{"formula": "Ba2PbZr3O9", "sg": "No. 123", "case": "at 2.5 GPa", "xc": "DFT-PBEsol", "change in volume [%]": -1.457}
{"formula": "SrPb3", "sg": "No. 221", "case": "-3% biaxial strain in the (001) plane", "xc": "LAK", "volume [Å³/atom]": 33.5, "expt.": "unstrained SrPb3 (P4/mmm): volume 30.84 Å³/atom (diffraction)"}
{"formula": "Sn3Si2GeS12", "sg": "No. 3", "case": "at 2.5 GPa", "xc": "DFT-PBE", "calculated band gap [eV]": 1.50}
{"formula": "zinc blende SiGe", "xc": "DFT-PBE", "bulk modulus [GPa]": 74}
{"formula": "NiAs-type NiTe", "sg": "P63/mmc", "xc": "DFT-PBE", "remark": "doubtful", "density of states within about 0.2 eV of the Fermi level [states/eV per atom]": 0.575, "mean Fermi velocity [10⁵ m/s]": 4.992}
{"formula": "GeSi2O6", "sg": "No. 5", "case": "+1% biaxial strain in the (001) plane", "xc": "rigid-ion Morse (force field)", "energy relative to the unstrained cell [meV/atom]": 0.632, "mean in-plane stress, positive in tension [GPa]": 0.749}
{"formula": "InGaAl2N4", "sg": "No. 111", "case": "+2.25% shear strain between [110] and [001]", "xc": "r2SCAN+D3(BJ)", "remark": "without LO-TO splitting", "highest zone-center phonon [cm-1]": 699}
{"formula": "SiO2", "sg": "No. 141", "xc": "HSE06@PBE", "calculated band gap [eV]": 8.19, "expt.": "SiO2 (hexagonal, P3121): band gap 8.9 eV (direct)"}
{"formula": "Hf3SnO8", "sg": "P-4m2", "case": "at 4 GPa", "xc": "DFT-PBE", "remark": "doubtful", "hole mass (harmonic mean over directions) [m_e]": 1.361}
{"formula": "YInTe2Cl2", "case": "sheet, +1.2% biaxial strain in its plane", "xc": "DFT-PBEsol", "remark": "doubtful", "electron affinity [eV]": 4.02}
{"formula": "CaTiO2S", "sg": "No. 123", "xc": "DFT-PBE", "remark": "without LO-TO splitting", "highest zone-center phonon [cm-1]": 420}
{"formula": "CuAu-ordered InGaSb2", "case": "+2% biaxial strain in the (001) plane, other dimensions held", "xc": "revPBE", "calculated band gap [eV]": 0.00, "expt.": "unstrained Ga0.5In0.5Sb (alloy, F-43m): band gap 0.34 eV"}
{"formula": "ScGaSb2", "sg": "No. 166", "xc": "DFT-PBEsol", "volume [Å³/atom]": 23.9}
{"formula": "pyrochlore Y2Hf2O7", "sg": "Fd-3m", "case": "-0.5% uniaxial strain along [110]", "xc": "DFT-PBE", "energy relative to the unstrained cell [meV/atom]": 0.285, "uniaxial stress, positive in tension [GPa]": -1.200}
{"formula": "hexagonal CdS", "case": "-2.4% biaxial strain in the (0001) plane, other dimensions held", "xc": "DFT-PBE", "remark": "doubtful", "static dielectric constant": 9.3, "expt.": "unstrained CdS (P63mc): static permittivity 9.02 (300 K, for shear acoustic mode)"}
{"formula": "B2NP", "sg": "No. 160", "case": "+3% biaxial strain in the (0001) plane", "xc": "GFN1-xTB (tight binding)", "remark": "without LO-TO splitting", "highest zone-center phonon [cm-1]": 939}
{"formula": "NiHgPb4", "sg": "I422", "xc": "revPBE", "density of states within about 0.2 eV of the Fermi level [states/eV per atom]": 0.504}
{"formula": "IrNi3Ge2Si2", "sg": "No. 6", "case": "+3% biaxial strain in the (001) plane, other dimensions held", "xc": "DFT (LDA)", "density of states within about 0.2 eV of the Fermi level [states/eV per atom]": 0.303, "energy relative to the unstrained cell [meV/atom]": 29.13, "mean in-plane stress, positive in tension [GPa]": 11.10}
{"formula": "Li3BiO4", "sg": "No. 31", "xc": "DFT-PBEsol", "electron effective mass [m_e]": 0.49}
{"formula": "Si2CGe", "sg": "No. 160", "case": "+1% uniaxial strain along [0001]", "xc": "DFT-PBE", "remark": "doubtful", "longest distance from Si to its first shell of neighbours [Å]": 2.049}
{"formula": "FeCuO4", "sg": "No. 38", "xc": "DFT (LDA)", "magnetic moment [μB/atom]": 0.08}
{"formula": "ReSSe", "case": "sheet", "xc": "DFT-PBEsol", "remark": "doubtful", "work function [eV]": 4.32}
{"formula": "Sn2GeSiO8", "sg": "No. 3", "xc": "r2SCAN+rVV10", "electron effective mass [m_e]": 0.26}
{"formula": "IrCo5", "sg": "No. 12", "case": "+1.5% uniaxial strain along [100]", "xc": "DFT (LDA)", "density of states within about 0.2 eV of the Fermi level [states/eV per atom]": 1.473, "spin polarisation near the Fermi level [%]": -25.79, "largest spin moment on one atom [μB]": 1.711}